DFT results

Crystal  Symmetry  Method  Remark  Result  experiment
FeYGe2  P2_1/m  r²SCAN  -  mean Bader basin volume V_Bader of Y 16.1 Å^3; mean Bader basin volume V_Bader of Fe 13.9 Å^3; mean Bader basin volume V_Bader of Ge 21.5 Å^3  -
CrCu3O6  R-3  r²SCAN  -  theoretical density 5.86 g cm⁻³  -
FeLa3O7  Cmcm  HSE06  -  computed lowest direct bandgap 0.49 eV  -
Nb3WS6  P6322  r²SCAN  -  K/G 1.44; longitudinal wave velocity 6.09 km/s; speed of sound (transverse waves) 3.66 km/s; v_m 4.05 km/s; θ_D 462 K; glass limit of κ_lat 1.1 W m-1 K-1  -
SnMgLa  Pnma  r²SCAN  -  per-atom electron population of the occupied Sn(5p) states 3.5; occupied Sn 5p band center relative to the Fermi level -2.24 eV  -
Ga2KRbF8  I-4  r²SCAN  -  mean Bader basin volume V_Bader of Rb 24.6 Å^3; mean Bader basin volume V_Bader of K 19.4 Å^3; mean Bader basin volume V_Bader of Ga 8.2 Å^3; mean Bader basin volume V_Bader of F 16.9 Å^3  -
Rh2La2O7  Fd-3m  r²SCAN  -  unscreened free-carrier plasma energy ħω_p 1.46 eV; lowest plasmon frequency 1.09 eV; transparency window width above the plasmon energy 0.00 eV; solar absorptance of an opaque sample 74 %; T_vis of a 10 nm film 68 %; average interband contribution to Im(ε) in the 800–2500 nm range 5.0  -
Pt3FeY2Ge4  P-4m2  r²SCAN  -  density of states at the Fermi level with spin-orbit coupling 0.44 per eV per atom  -
Mn8TaSc3  P1  r²SCAN  metallic, and in good metals electrons carry most of the heat  K/G 1.00; longitudinal wave velocity 5.09 km/s; speed of sound (transverse waves) 3.33 km/s; v_m 3.65 km/s; θ_D 432 K; glass limit of κ_lat 1.0 W m-1 K-1  -
Li4Si2H  Cmmm  r²SCAN  -  resistivity–mean free path product along the worst axis 107 ×10⁻¹⁶ Ω m²  -
InMoO4  P-3m1  r2SCAN+U  -  K/G 2.29; longitudinal wave velocity 3.83 km/s; speed of sound (transverse waves) 2.01 km/s; v_m 2.25 km/s; θ_D 255 K; glass limit of κ_lat 0.63 W m-1 K-1  -
MoTi2C2  C2/m  r²SCAN  -  R(450 nm) 44 %; R(550 nm) 46 %; R(633 nm) 52 %; R(650 nm) 52 %  -
C13H10N2O6S  P-1  r2SCAN+rVV10  -  energy above the convex hull 337 meV per atom; atomisation energy per atom 5.06 eV per atom; theoretical density 1.73 g cm⁻³  -
RhVTe4  Cm  r2SCAN+rVV10  -  normalized volume derivative of the magnetic moment, (V/M)(dM/dV) 0.61; bulk modulus under hydrostatic loading 36.5 GPa  -
GaRuFeTa  F-43m  r²SCAN  -  K/G 1.87; longitudinal wave velocity 5.88 km/s; speed of sound (transverse waves) 3.28 km/s; v_m 3.66 km/s; θ_D 455 K; glass limit of κ_lat 1.2 W m-1 K-1  -
Cr6BaS8  R-3  r²SCAN  -  principal EFG component V_zz at the Ba site -8.44 ×10²¹ V/m²; Ba-site field-gradient asymmetry parameter 0.23; magnitude of C_Q(Ba) 48.1 MHz; highest nuclear quadrupole resonance frequency of barium 24.3 MHz; principal EFG component V_zz at the Cr site -1.89 ×10²¹ V/m²; Cr-site field-gradient asymmetry parameter 0.77  -
CuPd4La  P-6m2  r²SCAN  -  K_0 135 GPa  -
ordered In0.75Al0.25  P4/mmm  r²SCAN  -  shortest In–Al distance 3.10 Å; minimum In–In interatomic distance 3.15 Å  -
Cu2CoSnS4 (copper cobalt tin sulfide)  I-42m  r²SCAN  -  K/G 2.39; longitudinal wave velocity 5.12 km/s; speed of sound (transverse waves) 2.65 km/s; v_m 2.97 km/s; θ_D 329 K; glass limit of κ_lat 0.80 W m-1 K-1  longitudinal speed of sound = 4.398 km/s (stannite, ceramic, 97% dense, 300 K, ultrasonic), transverse speed of sound = 2.289 km/s (stannite, ceramic, 97% dense, 300 K, ultrasonic), mean speed of sound = 2.562 km/s (polycrystal, 97% dense, ultrasonic), Debye temperature = 276.4 K (stannite, ceramic, 97% dense, 300 K, from elastic constants, ultrasonic)
zinc blende copper(I) chloride  -  r2SCAN+SOC  -  spin-orbit splitting energy Δ_0 of the valence band 0.094 eV; valence-band spin splitting 0.00 meV; conduction band spin-splitting energy 0.00 meV  -
PtMoHf2  Fm-3m  r²SCAN  -  absorptive part of the interband relative permittivity at 0.5 eV 61; absorptive part of the interband relative permittivity at 0.75 eV 55; absorptive part of the interband relative permittivity at 1 eV 40; absorptive part of the interband relative permittivity at 1.25 eV 40; absorptive part of the interband relative permittivity at 1.5 eV 37; absorptive part of the interband relative permittivity at 2 eV 24  -
AlGa3Rh2Sc2  Cm  r²SCAN  -  ratio of absorption cross-section to particle volume for a small sphere suspended in water at wavelengths of 400 to 700 nm 18 μm²/μm³; ratio of absorption cross-section to particle volume for a small sphere suspended in water at wavelengths of 700 to 1350 nm 6.0 μm²/μm³  -
Ni14NbTi  P4/mmm  r²SCAN  -  computed band gap E_g 0.00 eV  -
Sc5HfPd6  Immm  r²SCAN  -  resistivity–mean free path product along the worst axis 10.5 ×10⁻¹⁶ Ω m²  -